First-principles data

1. Pt5Au (P4/mmm, tetragonal): PBEsol volume 15.3 Å³ per atom
2. Ga2O3 (gallium(III) oxide) (P6_3/mmc, hexagonal): AM05 volume 10.4 Å³ per atom [lab value: Ga2O3 (C2/m): volume 10.44 Å³/atom (273 K, diffraction)]
3. Zr5Ta (P-62m, hexagonal): r2SCAN-L density of states within about 0.2 eV of the Fermi level 1.322 states/eV per atom
4. Cu6ZnO8 (Fm-3m, cubic), [111] axis strained uniaxially by -1%: PBEsol theoretical band gap 0.00 eV